First-principles data

formula	symmetry	system	functional	result	experiment
rock-salt yttrium mononitride	-	-1.5% biaxial strain in the (111) plane	evGW0@r²SCAN	computed minimum vertical band gap 1.227 eV	unstrained YN (Fm-3m): smallest direct gap 1.45 eV (powder, optical absorption edge)
ordered Hg0.4Mg0.6S0.8Se0.2	R3m	-	DFT (r2SCAN)	electron band mass 0.16 m_e	-
Fe2Ni	P-3m1	-2% biaxial strain in the (11-20) plane	DFT-PBEsol	average volume per atom 10.6 Å³/atom	-
Y3Te2S2	C2/m	-	DFT (LDA)	N(E) within ~0.2 eV of E_F 0.391 states/eV per atom	-
LaFCl2	R3m	+1.5% uniaxial strain along [1-100]	vdW-DF2	average volume per atom 25.4 Å³/atom	-
Ag2LaSbTe3S	Pm	on the lattice of Na2LaSbTe3S	GW (G0W0 from r²SCAN)	computed energy band gap 0.98 eV	-
ordered Hf0.5Zr0.5Ta0.5Nb0.5Sn	Ama2	-	rev-vdW-DF2	N(E) within ~0.4 eV of E_F 0.596 states/eV per atom	-
ordered Cd0.5Zn0.5S0.5Se0.5	P63mc	-2% biaxial strain in the (10-10) plane	PBEsol+U	computed energy band gap 1.16 eV	Cd0.5Zn0.5S0.5Se0.5 (wurtzite, P63mc): band gap 2.45 eV (film, 300 K, optical transmission)
Sr4Ag3Sn	Pmm2	+3% biaxial strain in the (001) plane, other dimensions held	TM	N(E) within ~0.2 eV of E_F 0.741 states/eV per atom	-
Rb3CoH6	Fm-3m	-	DFT-PBEsol	imaginary part of the refractive index at 193 nm 0.861; average ε_∞ 3.620; orientationally averaged refractive index in the long-wavelength limit 1.903; optical birefringence (extraordinary minus ordinary) 0.000	-
C2N2Se3	Pnma	-	HSE06+D3(BJ)	average volume per atom 20.7 Å³/atom	volume 21.32 Å³/atom (125 K, diffraction)
cubic zinc telluride	-	-	PET-OMAD-S (machine-learned potential)	average volume per atom 28.0 Å³/atom	volume 28.22 Å³/atom (diffraction)